Simulation summary

Compound & Space group & System & Method & Remark & net spin moment [μB per atom] & experimental value \\
\hline
DyIrSi3 & I4mm & +2% uniaxial strain along [100], other dimensions held & PBEsol+SOC & - & 0.9 & - \\
nickel tungstate & P2/c & - & BEEF-vdW & not the ground state & 0.3 & - \\
L21 AlCo2Ta & - & -2.25% uniaxial deformation along [110] & r²SCAN & - & 0.5 & unstrained AlCo2Ta (Fm-3m): saturation moment per atom = 0.375 μB \\
Eu3Se2Sn2Te3 & R3m & - & HISS & - & 2.1 & - \\
TaCr2S6 & C2/m & - & r²SCAN+rVV10 & - & 0.6 & - \\
BaCoO6Si & P312 & same cell size and shape as BaIrSiO6 & HSE12s & - & 0.3 & - \\
MgO5V2 & Cmcm & - & r²SCAN+rVV10 & - & 0.2 & - \\
VHgBr4 & C2/m & - & r²SCAN+D3(BJ) & not the ground state & 0.5 & - \\
CoMn2Zn & P4mm & under biaxial strain of -1.5% in the (100) plane & mBEEF & - & 2.2 & - \\
V4TiO8 & C2/m & - & HSE & not the ground state & 0.6 & - \\
Co4CuLu5 & P4/mmm & - & GGA-PBEsol & - & 0.0 & - \\
Al8CoFeTi2 & I4/mmm & same cell size and shape as Mn2FeCoAl8 & HISS & - & 0.1 & - \\
FeNb2 & P-3m1 & same cell size and shape as Nb2Ru & LDA & - & 0.0 & - \\
FeB-type manganese monoboride & Pnma & under biaxial strain of -2% in the (100) plane & r²SCAN & - & 1.0 & unstrained MnB (Pnma): saturation moment per atom = 0.96 μB (0 K) \\
full-Heusler Fe2GeTi & Fm-3m & same cell size and shape as TiFe2Si & GGA-PBEsol & - & 0.0 & - \\
TiCuZn & P4mm & on the lattice of TiRhZn & r²SCAN & - & 0.3 & - \\
Sc2VPd3 & P2/m & - & r²SCAN & - & 0.5 & - \\
Al2Fe7 & P-3m1 & - & HSE & - & 2.1 & - \\
Mn2AlB2 MAB phase & Cmmm & +3% biaxial strain in the (001) plane, other dimensions held & GGA-PBEsol & - & 0.2 & - \\
Al2Co4ScTi & P4/mmm & - & WC & - & 0.1 & - \\
HfS3Se5V3 & P3m1 & same cell size and shape as HfSn3S3Se5 & rVV10 & - & 0.3 & - \\
FeNbO6Pb2 & P4/mmm & - & PBEsol+U & - & 0.5 & - \\
Pt2Se4Te2Ti & P-3m1 & +2% uniaxial deformation along [11-20] & LDA & - & 0.0 & - \\
MnRu3Sn8 & P422 & - & r²SCAN & - & 0.3 & - \\